Calculated properties

Q: What does DFT-PBEsol give for the barium strontium zirconium oxide Ba3SrZr2O8 in No. 38 (+1.5% uniaxial strain along [001])?
A: The V/N is 16.4 Å³ per atom.

Q: What does MACE-MPA-0 (machine-learned potential) give for Fe3Co6InAl2 intermetallic in No. 71 (-3.6% biaxial strain in the (001) plane)?
A: The V/N is 11.6 Å³ per atom.

Task: estimate the DFT-PBEsol result for Fe4Ni in Fmmm (-2% biaxial strain in the (001) plane).
Answer: V/N 10.6 Å³ per atom

Task: estimate the PET-MAD-S 1.6 (machine-learned potential) result for the gold indium oxide AuInO3 in No. 15 (-3% biaxial strain in the (010) plane).
Answer: V/N 12.8 Å³ per atom

Task: estimate the rigid-ion Morse (force field) result for SnGe2SiO8 in No. 12 (-3% biaxial strain in the (001) plane).
Answer: V/N 9.4 Å³ per atom

Task: estimate the PET-OMat-S (machine-learned potential) result for the zirconium tantalum silicide ZrTa3Si4 in No. 25.
Answer: V/N 16.7 Å³ per atom

Task: estimate the SevenNet-0 (machine-learned potential) result for defect chalcopyrite CdAl2Se4 in I-4 (+1.6% biaxial strain in the (001) plane).
Answer: V/N 27.3 Å³ per atom
Measurements on unstrained CdAl2Se4 (I-4) find a volume of 25.20 Å³/atom (diffraction).

Task: estimate the MACE-MPA-0 (machine-learned potential) result for the lanthanum yttrium gallium oxide LaYGa2O6 in No. 155 (at 15 GPa).
Answer: V/N 11.0 Å³ per atom

Q: What does MACE-MPA-0 (machine-learned potential) give for the niobium tungsten vanadium oxide Nb2WVO8 in No. 12 (+1.6% biaxial strain in the (100) plane) (remark: not the ground state; doubtful: it relaxed to a cell whose proportions differ from the given one's by over 8%)?
A: The V/N is 12.2 Å³ per atom.

Task: estimate the PBE+D3(BJ) result for SnSeS in No. 1 (+0.5% biaxial strain in the (001) plane).
Answer: V/N 24.2 Å³ per atom

Task: estimate the rigid-ion Morse (force field) result for the nickel zinc titanium oxide NiZnTi2O6 in No. 146.
Answer: V/N 10.4 Å³ per atom

Task: estimate the GFN1-xTB (tight binding) result for the tungsten molybdenum rhenium sulfide WMo2ReS8 in No. 187 (+3% uniaxial strain along [11-20]).
Answer: V/N 17.7 Å³ per atom

Q: What does DFT-PBEsol give for SnGe3Te4 in No. 12 (+0.8% uniaxial strain along [001])?
A: The V/N is 27.0 Å³ per atom.

Task: estimate the PET-OMat-S (machine-learned potential) result for the ruthenium molybdenum nitride RuMo5N6 in No. 164.
Answer: V/N 10.0 Å³ per atom

Q: What does PET-OMat-S (machine-learned potential) give for NiPt7GeSi7 in No. 6 (+1.2% uniaxial strain along [010])?
A: The V/N is 15.2 Å³ per atom.

Q: What does PET-OMAD-S+D3(BJ) (machine-learned potential) give for Hg2Cd2STe3 in No. 6 (+2.4% biaxial strain in the (100) plane)?
A: The V/N is 31.0 Å³ per atom.

Task: estimate the DFT-PBEsol result for the potassium cadmium lutetium hydride KCdLuH6 in No. 156.
Answer: V/N 10.6 Å³ per atom

Task: estimate the DFT-PBE result for Pd2AuAgLi2O4 in No. 25 (+2% biaxial strain in the (100) plane).
Answer: V/N 13.2 Å³ per atom

Q: What does rigid-ion Morse (force field) give for 3R-AlCuO2 (+1.2% biaxial strain in the (0001) plane)?
A: The V/N is 10.1 Å³ per atom.
Experimentally, unstrained AlCuO2 (R-3m) has a volume of 10.04 Å³/atom (diffraction).

Q: What does SevenNet-0 (machine-learned potential) give for the tin lead silicide Sn2PbSi5 in No. 6 (+3.6% biaxial strain in the (001) plane)?
A: The V/N is 27.0 Å³ per atom.

Q: What does DFT-PBE give for MgAl3B8 in Pmmm (+2.4% biaxial strain in the (001) plane)?
A: The V/N is 9.1 Å³ per atom.

Task: estimate the rev-vdW-DF2 result for BN in No. 187.
Answer: V/N 8.8 Å³ per atom
As measured, BN (F-43m) has a volume of 5.91 Å³/atom (diffraction).

Task: estimate the DFT-PBEsol result for the hafnium titanium silicide HfTi3Si8 in No. 38 (-1% biaxial strain in the (100) plane).
Answer: V/N 14.3 Å³ per atom

Task: estimate the DFT-PBEsol result for the ruthenium nickel germanide RuNiGe4 in No. 166 (+2% uniaxial strain along [11-20]).
Answer: V/N 16.0 Å³ per atom